Simulation summary

According to mBJ, wurtzite BeO (space group P63mc) has a calculated bandgap of 9.38 eV. Experimentally, it has a band gap of 10.6 eV (wurtzite). At the HSEsol level, the (100) surface of PdPtS2 (space group P2/m) (21.4 Å film) (remark: doubtful: the step to a band edge, which was taken from another method's bands, may not hold here) shows an ionization potential of 6.34 eV. At the GGA-PBEsol level, a sheet of In2GaSe2S shows an alloy formation energy referenced to the corresponding In3Se2S and Ga3Se2S sheets of 10.33 meV/atom. At the GGA-PBEsol level, the (11-20) face of monoclinic Ga2Al3Sb5 (space group Cm, monoclinic) (8.7 Å slab) shows a γ_surf of 0.60 J/m2. According to optB88-vdW, a neutral sulfur vacancy in galena (PbS) (simulation box of 32 atoms) (remark: doubtful: the moment doesn't fit the electron count, so bands are partly filled on this k-mesh) has a total magnetization of the cell of 0.563 μ_B and a highest spin magnetic moment among all atomic sites of 0.024 μ_B. According to HSEsol, the (100) face of orthorhombic Pb2SSe (space group Pmn21, orthorhombic) (8.6 Å slab) has a calculated lowest direct bandgap of 1.648 eV. When bulk PbS0.5Se0.5 (alloy, Fm-3m) is measured, the band gap is 0.33 eV (300 K). At the GGA-PBEsol level, the (11-20) face of rhombohedral In2PAs (space group R-3m, rhombohedral) (9.8 Å slab) shows a workfunction of 4.58 eV. According to GGA-PBEsol, rhombohedral TiHfCN (space group R3m, rhombohedral) has a cell parameter a of 3.126 Å, a lattice constant c of 15.25 Å, a calculated density of 9.744 g/cc, a mean nearest-neighbor separation of 2.187 Å and a minimum interatomic distance of 2.159 Å. According to r²SCAN+rVV10, a neutral selenium vacancy (next to 3 W) in hexagonal WMoSe4 (space group P-6m2, hexagonal) (referenced to the elemental phases, 24 atoms per supercell, biaxial ε_∥ = +0.75% in (0001)) (remark: doubtful: it includes the strain energy of another functional's geometry) has a formation enthalpy of 3.24 eV. At the GGA-PBEsol level, a free-standing 2D crystal of W2MoReS8 shows a calculated bandgap of 0.00 eV. According to GGA-PBE, the (100) face of orthorhombic SrZrO3 (space group Pnma, orthorhombic) (11.6 Å slab) has an electron affinity of 2.19 eV. According to MACE-MPA-0 (machine-learned potential), the (110) surface of Heusler Ni2MnSn (space group Fm-3m) (8.4 Å film) has a γ_surf of 1.28 J/m2.